Simulation summary

Compound & Symmetry & System & Theory & Remark & Result & expt. \\
\hline
alpha-N$_{4}$Si$_{3}$ & P31c & silicon-site palladium (site 1 of 2), 1/12 substitution & GGA-PBEsol & - & computed widest gap near the Fermi level 2.111 eV; computed gap between filled and empty levels 0.296 eV & undoped N4Si3 (P31c): optical gap 5.6 eV (powder, diffuse reflectance edge) \\
A15 PdV$_{3}$ & - & vanadium-site calcium, 1/24 substitution & HSEsol & - & density of states within about 0.4 eV of the Fermi level 0.770 states/eV per atom & - \\
InAlAsSb & P3m1 & neutral As-on-Sb antisite (next to 4 In), 32-atom cell & r2SCAN50 & - & computed widest gap near the Fermi level 2.463 eV; computed gap between filled and empty levels 2.463 eV & - \\
Nb$_{4}$Ta$_{4}$Ti & Fmmm & - & PET-MAD-S 1.6 (machine-learned potential) & - & energy of formation 0.01 eV per atom & - \\
Ba$_{4}$CaF$_{10}$ & I4/m & - & PET-MAD-S 1.6 (machine-learned potential) & - & shear modulus (Hill average) 27.05 GPa; Young's modulus (Hill average) 71.09 GPa; elastic constant C11 98.90 GPa; elastic constant C12 45.44 GPa; elastic constant C13 45.85 GPa; elastic constant C33 102.3 GPa & - \\
SnGe6 & R-3m & neutral Ge vacancy (site 1 of 6), 42-atom cell & GGA-PBEsol & - & density of states within about 0.4 eV of the Fermi level 0.176 states/eV per atom & - \\
Sc2MnS4 & C2/m & Au substituting for Mn, 1 in 4 & GGA-PBEsol & - & net spin moment of the cell 4.035 μB; largest spin moment on one atom 4.050 μB & - \\
Zr2InGa2 & P4/mbm & - & vdW-DF3-opt2 & doubtful: it includes the strain energy of another functional's geometry & energy of formation -0.50 eV per atom & - \\
LaNO$_{2}$Ti & P1 & oxygen-site arsenic (site 6 of 8), 6.25% As doping & r²SCAN & - & net spin moment of the cell 1 μB; largest spin moment on one atom 0.272 μB & - \\
Co$_{5}$Fe$_{8}$Ni$_{3}$ & P4mm & - & PET-OMat-S (machine-learned potential) & - & energy of formation -0.01 eV per atom & - \\
Ga$_{2}$Mg$_{5}$ & C2/c & (001) facet, film 4.5 angstroms in thickness & HSE & doubtful: it includes the strain energy of another functional's geometry & surface energy 0.73 J/m² & - \\
InSb$_{2}$Zr & Amm2 & (010) facet, film 4.0 angstroms in thickness & r²SCAN & - & surface energy 0.76 J/m² & - \\
CaV2O6 & C2/c & (001) surface, 11.1 Å film & DFT-LDA & - & electron affinity 4.56 eV & - \\
SiTe & Cmc2$_{1}$ & 2D sheet, 2-layer stack & HISS+SOC & - & ionization potential 5.06 eV & - \\
Al$_{3}$IrRu$_{2}$Sc$_{3}$ & P$\bar{6}$2m & - & GGA-PBEsol & - & computed band gap 0.00 eV & - \\
Mo$_{2}$NbPt & Ama2 & (110) facet, film 10.2 angstroms in thickness & HSE & - & computed band gap 0.00 eV & - \\